Calculated properties

At the DFT (r2SCAN) level, trigonal Ac<sub>2</sub>O<sub>3</sub> (P-3m1, no. 164) shows a V/N of 18 Å^3/atom. Experimentally, it has a volume of 18.16 Å³/atom (diffraction).